First-principles data

crystal; symmetry; system; observed; method; mean atomic volume [Å³ per atom]
elemental barium-I; -; no spin; Ba (Im-3m): volume = 63.44 Å³/atom (300 K, diffraction); r²SCAN+rVV10; 62.7
Nb4Au intermetallic; I4/m; -; -; DFT (r2SCAN); 17.9
Rb2Ca(CO3)2; R-3m; -; -; DFT (r2SCAN); 14.7
ZrTe3 (zirconium tritelluride); P2_1/m; -; volume = 28.95 Å³/atom (293 K, diffraction); r²SCAN+rVV10; 29.5
bismuth magnesium oxide (Bi2MgO4); C2/m; -; -; r²SCAN+rVV10; 14.7
Bi2O2(SO3); P1; no spin; -; hybrid DFT (HSE06); 14.4
SrMg(CO3)2; R-3c; -; -; DFT (r2SCAN); 11.5
calcium nickel aluminum phosphide (Ca2Ni7AlP3); I-4m2; -; -; DFT (r2SCAN); 13.7
Pd5Te6; C2/m; -; -; r²SCAN+rVV10; 23.2
thallium copper telluride (TlCuTe); P4/nmm; -; -; r²SCAN+rVV10; 26.0
Ag2BeSiTe4; I-42m; -; -; r²SCAN+rVV10; 27.8
Ca7BeTi8Te8O48; P312; -; -; HSEsol; 12.2
RbErZnTe3; Cmcm; -; -; r²SCAN+rVV10; 33.5
titanium copper nitride (Ti4CuN2); R-3m; -; -; DFT (r2SCAN); 12.4
ZnGaON; Pmc2_1; -; -; DFT (r2SCAN); 11.7
MgAl(HPO4)(PO4)·2H2O; P2_1; -; -; DFT (r2SCAN); 9.9
barium silver hafnium selenide (Ba2Ag2HfSe5); C2/m; -; -; r²SCAN+rVV10; 26.4
Cd3TeSe2; Fdd2; -; -; r²SCAN+rVV10; 30.4
HfTe3 (hafnium tritelluride); P2_1/m; -; -; rev-vdW-DF2; 28.8
yttrium niobium sulfide (YNb4S8); P6_3/mmc; -; -; DFT (r2SCAN); 20.7
Na2CO3; P63/mmc; -; Na2CO3 (C2/m): volume = 11.39 Å³/atom (110 K, diffraction); DFT (r2SCAN); 12.0
hafnium molybdenum oxide (Hf15MoO32); Cm; -; -; DFT (r2SCAN); 9.9
BN (boron nitride); Fmm2; -; BN (F-43m): volume = 5.91 Å³/atom (diffraction); HSE06+D3; 8.9
Rb2CO3 (dirubidium carbonate); Pnma; -; volume = 19.13 Å³/atom (diffraction); DFT (r2SCAN); 17.8